First-principles data

1. Ba2 I2 O1 (Ibam): SevenNet-l3i5+D3(BJ) (machine-learned potential) compression modulus 25 GPa
2. Sb4As3Br3 (P-1), neutral As vacancy (6-fold site), 40-atom cell: PBE+D3(BJ) mean outward displacement of first-shell atoms from the defect site -0.243 Å, maximum atomic displacement in the host lattice 0.441 Å
3. SnGeSb2Te5 (Cm): r2SCAN (remark: doubtful: it includes the strain energy of another functional's geometry) formation energy from the elements -0.1 eV atom⁻¹
4. La2Bi intermetallic (I4/mmm), (100) facet, 4.6 Å film: AM05 vacuum work function 2.1 eV
5. calcium tin oxide (Ca2SnO4) (Pbam), (010) facet, 14.5 Å film: PBE+D3(BJ) (remark: doubtful: it includes the strain energy of another functional's geometry) surface energy per unit area 1.7 J/m²
6. Ge2 Si1 Sn1(10-10) surface (P63mc), 7.1 Å film, hydrogen-capped: PBEsol calculated band gap 0.7 eV
7. Al2 I3 P3 Pt4 (P3m1): r2SCAN DOS within ~0.4 eV of EF 0.339 states/eV per atom
8. P1 S3 Zn1 (C2/m), Cl incorporated on the S sublattice (Cl_S) (site 1 of 2), 1 in 18: rev-vdW-DF2 lattice parameter a 5.992 Å, b 10.48 Å, unit cell dimension c 6.686 Å, ΔV/V (per-atom volumes) 1.255 %
9. Mo1 Se1 Te3 W1 (P3m1), neutral antisite W on the Mo sublattice (W_Mo), 24-atom cell, from the pure elements: PBE (remark: doubtful: it includes the strain energy of another functional's geometry) ΔEf 0.5 eV
10. fcc Pt: r2SCAN atomic volume 15 Å³/atom [measured: volume 15.08 Å³/atom (diffraction)]
11. NaLiNb2O6 (R3), neutral Li interstitial, 40-atom cell: r2SCAN calculated largest eigenvalue gap in the neighborhood of the Fermi level 3.098 eV, calculated electronic gap between occupied and empty levels 0.000 eV
12. PdAg2 intermetallic (C2/m): PBEsol DOS within ~0.2 eV of EF 0.318 states/eV per atom
13. Y6TaNbO14 (C2/m): PBEsol (remark: doubtful: it includes the strain energy of another functional's geometry) formation energy from the elements -3.5 eV atom⁻¹
14. FeB-type TiSi (Pnma), (001) surface, 7.4 Å film: LDA DOS within ~0.2 eV of EF 1.029 states/eV per atom
15. lithium iron arsenide (LiFeAs) (P4/nmm), neutral Fe vacancy defect (Vac_Fe), 24-atom cell, from the pure elements: PBEsol ΔEf 1.0 eV
16. CoPd2Ni2 intermetallic (I4mm): PBEsol lattice parameter a 2.622 Å, unit cell dimension c 17.76 Å, density 10.58 g cm⁻³, average nearest-neighbor distance 2.523 Å, minimum interatomic distance 2.408 Å
17. calcite CaCO3 (R-3c), F substituting for O, 1 in 24: PBEsol total magnetic moment per cell 1 μ_B, maximum local spin moment 0.228 μ_B
18. potassium tungsten oxide (K2WO4) (C2/m), neutral O vacancy defect (Vac_O) (site 1 of 3), 28-atom cell, from the pure elements: r2SCAN ΔEf 5.1 eV
19. CuAu-I GaAlAs2: GFN1-xTB (tight binding) maximum zone-centre phonon frequency ω_max of the modelled cell 328.4 1/cm
20. cadmium oxide (CdO), (110)-oriented film, about 14 Å thick, with Cu for the outermost Cd: PBE vacuum work function 5.5 eV
21. Pb1 S1 Sn1 Te1(010) surface (Cm), 4.4 Å film: PBE electron affinity (EA) 3.4 eV
22. Ge3 Si2 Sn1(100) surface (I-4m2), 8.1 Å film, hydrogen-capped: LDA electron affinity (EA) 3.3 eV
23. NiAs-type CrTe(11-20) surface, 8.3 Å film: WC net spin moment 2.0 μB per atom
24. PtPdSi2 (Pmn21), Au substituting for Pd, 1 in 8: SevenNet-l3i5 (machine-learned potential) substitution energy E_sub 1.5 eV